Benchmark for Yb4Si2O7S3 (I41/amd)

Volume. Calculations give 14.31 Å³/atom with r2SCAN. In the lab it is 13.87 Å³/atom (diffraction).